Simulation summary

Within GGA-PBEsol, marcasite-type iron diselenide (Pnnm) (-1% axial strain in the [001] direction) is found to have a volume of 15.8 Å³/atom. When unstrained FeSe2 (Pnnm) is measured, the volume is 16.48 Å³/atom (50 K, diffraction). Within MACE-MPA-0 (machine-learned potential), Al3Ag (P4/mmm) is found to have a volume of 16.7 Å³/atom.